At the r2SCAN meta-GGA level, beta-KSiH3 shows an electronic permittivity of 3.63, an ionic permittivity of 3.03, a refractive index of 1.90, a birefringence of 0.116, a reflectance below the gap of 0.097 and an electronic polarisability of 8.91 Å³ per formula unit.
At the r²SCAN and r²SCAN+rVV10 level, BaAuTeF [P4/nmm] (remark: has imaginary modes) shows an electronic permittivity of 7.40, a refractive index of 2.72, a birefringence of 0.644, a reflectance below the gap of 0.214, an electronic polarisability of 15.5 Å³ per formula unit and a highest polar longitudinal frequency of 315 cm-1.
According to r2SCAN meta-GGA, CaLaNS [R3m] has an electronic permittivity of 6.18, an ionic permittivity of 15.8, a refractive index of 2.49, a birefringence of 0.118, a reflectance below the gap of 0.182 and an electronic polarisability of 12.6 Å³ per formula unit.
At the HSE06 hybrid DFT level, ZnSiO3 [Ibam] shows an electronic permittivity of 2.69, a refractive index of 1.64, a birefringence of 0.079, a reflectance below the gap of 0.059 and an electronic polarisability of 5.32 Å³ per formula unit. As measured, ZnSiO3 (amorphous) has a refractive index of 1.65 (at 589 nm).
At the HSE06 hybrid DFT level, LaB3O6 [C2/c] shows an electronic permittivity of 3.03, a refractive index of 1.74, a birefringence of 0.101, a reflectance below the gap of 0.073 and an electronic polarisability of 10.2 Å³ per formula unit. Experimentally, it has a refractive index of 1.662 (monoclinic, single crystal, at 589 nm, least principal value).
According to r2SCAN meta-GGA, BaCaSi [Pnma] has an electronic permittivity of 14.1, an ionic permittivity of 15.9, a refractive index of 3.75, a birefringence of 0.182, a reflectance below the gap of 0.335 and an electronic polarisability of 19.3 Å³ per formula unit.
At the HSE06 hybrid DFT level, Ga2Se3 [I41md] shows an electronic permittivity of 5.41, a refractive index of 2.33, a birefringence of 0.067, a reflectance below the gap of 0.159 and an electronic polarisability of 19.4 Å³ per formula unit. In the lab, Ga2Se3 (F-43m) shows a refractive index of 2.7 (Wemple-DiDomenico fit to the index from reflectance below the gap). In the lab, Ga2Se3 (phase not stated) shows an electronic permittivity of 8.9.
At the HSE06 hybrid DFT level, BaPd2S4 [P21/m] shows an electronic permittivity of 7.67, a refractive index of 2.77, a birefringence of 0.322, a reflectance below the gap of 0.220 and an electronic polarisability of 25.9 Å³ per formula unit.
At the HSE06 hybrid DFT level, BaPbP2O7 [Pnma] shows an electronic permittivity of 2.90, a refractive index of 1.70, a birefringence of 0.007, a reflectance below the gap of 0.068 and an electronic polarisability of 16.0 Å³ per formula unit.
At the HSE06 hybrid DFT level, La2NiO3F2 [Cccm] shows an electronic permittivity of 3.78, a refractive index of 1.94, a birefringence of 0.045, a reflectance below the gap of 0.103 and an electronic polarisability of 12.2 Å³ per formula unit.
According to r²SCAN+U and HSE06, Fe2B2O5 [P-1] has an electronic permittivity of 3.22, an ionic permittivity of 5.44, a refractive index of 1.80, a birefringence of 0.113, a reflectance below the gap of 0.081 and an electronic polarisability of 9.26 Å³ per formula unit.
At the HSE06 hybrid DFT level, AgCuAl2Se4 [I-42m] shows an electronic permittivity of 6.13, a refractive index of 2.48, a birefringence of 0.047, a reflectance below the gap of 0.180 and an electronic polarisability of 27.8 Å³ per formula unit.